At the DFT-PBE level, zinc-blende AsGa in F-43m (under uniaxial strain of +1.5% in the [110] direction) (remark: without LO-TO splitting) shows a highest zone-center phonon of 251 cm-1. In the lab, unstrained AsGa (F-43m) shows a highest zone-centre phonon of 267.5 cm⁻¹ (zone-centre TO phonon). According to BKS (force field), α-quartz O2Si ((0001) in-plane biaxial strain of +1%) (remark: without LO-TO splitting) has a highest zone-center phonon of 1228 cm-1. Experimentally, unstrained O2Si (P3221) has a highest zone-centre phonon of 1157 cm⁻¹ (1.5 K, infrared reflectivity fit). According to SevenNet-l3i5+D3(BJ) (machine-learned potential), CuSbF2Cl2 in Pmn21 (remark: without LO-TO splitting) has a highest zone-center phonon of 483 cm-1. At the DFT-PBEsol level, ordered ZnS0.5Se0.5 in P3m1 (remark: without LO-TO splitting) shows a highest zone-center phonon of 302 cm-1. At the DFT-PBEsol level, lithium calcium nitride (LiCaN) in Pnma ((001) in-plane biaxial strain of +2%) (remark: without LO-TO splitting) shows a highest zone-center phonon of 602 cm-1. According to SevenNet-0 (machine-learned potential), Mg4ZnO5 in R-3m (remark: without LO-TO splitting) has a highest zone-center phonon of 590 cm-1. According to PBEsol+D3(BJ), lead selenide (PbSe) in F-43m (remark: without LO-TO splitting) has a highest zone-center phonon of 123 cm-1. Experimentally, PbSe (Fm-3m) has a zone-centre TO phonon of 44 cm⁻¹ (300 K). At the PW91 level, GeSi2 in P-3m1 (remark: without LO-TO splitting) shows a highest zone-center phonon of 486 cm-1. At the SevenNet-0 (machine-learned potential) level, iron zirconium oxide (FeZrO3) in R3c (remark: without LO-TO splitting) shows a highest zone-center phonon of 644 cm-1. At the WC level, yttrium scandium nitride (YScN2) in P4/mmm (under uniaxial strain of +1.6% in the [110] direction) (remark: without LO-TO splitting) shows a highest zone-center phonon of 525 cm-1. According to DFT-PBEsol, zirconium nitride (ZrN) in P63/mmc (remark: without LO-TO splitting) has a highest zone-center phonon of 643 cm-1. At the SevenNet-0 (machine-learned potential) level, aluminum niobium oxide (Al3NbO7) in Cmmm (remark: without LO-TO splitting) shows a highest zone-center phonon of 1010 cm-1. According to MACE-MPA-0 (machine-learned potential), rock-salt HfN in Fm-3m (at 6 gigapascals) (remark: without LO-TO splitting) has a highest zone-center phonon of 415 cm-1. At the DFT-PBE level, intermetallic Li2CdSnPb2 in R3m (remark: without LO-TO splitting) shows a highest zone-center phonon of 285 cm-1. According to DFT-PBEsol, ZrTi3O8 in P2/m (-3% biaxial strain in the (010) plane) (remark: without LO-TO splitting) has a highest zone-center phonon of 845 cm-1. At the rev-vdW-DF2 level, B2 GaNi (remark: without LO-TO splitting) shows a highest zone-center phonon of 201 cm-1. At the PBE+D3(BJ) level, N2SiZn in P-6m2 (remark: without LO-TO splitting) shows a highest zone-center phonon of 720 cm-1. At the GFN1-xTB (tight binding) level, SnSi3 in P-4m2 (on the lattice of GeSi3) (remark: without LO-TO splitting) shows a highest zone-center phonon of 520 cm-1. At the GFN1-xTB (tight binding) level, β-N4Si3 in P63/m (remark: without LO-TO splitting) shows a highest zone-center phonon of 849 cm-1. Experiment gives N4Si3 (P63/m) a highest zone-centre phonon of 1045 cm⁻¹ (beta, ceramic, 300 K, micro-Raman). According to PET-OMat-S (machine-learned potential), A7 Sb (remark: without LO-TO splitting) has a highest zone-center phonon of 149 cm-1. Measurements on it find a highest zone-centre phonon of 150 cm⁻¹ (at room temperature, by Raman spectroscopy, on crystalline antimony of 99.999% purity). According to SevenNet-0 (machine-learned potential), CuNa2O4Sb in P-6m2 (remark: without LO-TO splitting) has a highest zone-center phonon of 751 cm-1. According to PET-OMat-S (machine-learned potential), 2H-CSi ((0001) in-plane biaxial strain of +0.75%) (remark: without LO-TO splitting) has a highest zone-center phonon of 798 cm-1. Measurements on unstrained CSi (3-layer polytype, F-43m) find a highest zone-centre phonon of 795 cm⁻¹ (Raman). According to DFT-PBEsol, BNa3S3 in C2/c (under +1.5% shear between [001] and [010]) (remark: without LO-TO splitting) has a highest zone-center phonon of 797 cm-1. At the DFT-PBE level, Al2As2GaP in I-4m2 (remark: without LO-TO splitting) shows a highest zone-center phonon of 405 cm-1. At the RPBE level, CaO4S in F-43m (under uniaxial strain of -1% in the [111] direction) (remark: without LO-TO splitting) shows a highest zone-center phonon of 1059 cm-1. Measurements on unstrained CaO4S (Cmcm) find a highest zone-centre phonon of 1160 cm⁻¹ (Raman). At the DFT-PBE level, HgSTeZn in Pmm2 (remark: without LO-TO splitting) shows a highest zone-center phonon of 224 cm-1. At the EAM (force field) level, intermetallic Ta4NiAl11 in C222 (remark: doubtful: it relaxed to a cell whose proportions differ from the given one's by over 8%; without LO-TO splitting) shows a highest zone-center phonon of 325 cm-1. According to PET-MAD-S 1.6 (machine-learned potential), LaCuAsCl in R3m (remark: without LO-TO splitting) has a highest zone-center phonon of 318 cm-1. According to GFN1-xTB (tight binding), AlAsGa2P2 in P3m1 (remark: without LO-TO splitting) has a highest zone-center phonon of 398 cm-1. According to PET-OMat-S (machine-learned potential), AlB2-type B2V (under uniaxial strain of +0.8% in the [1-100] direction) (remark: without LO-TO splitting) has a highest zone-center phonon of 907 cm-1. At the DFT-PBE level, Sb2CuSn in Fm-3m (remark: without LO-TO splitting) shows a highest zone-center phonon of 98 cm-1. According to DFT-PBEsol, magnesium zinc selenide (MgZn2Se3) in P3m1 (remark: without LO-TO splitting) has a highest zone-center phonon of 327 cm-1.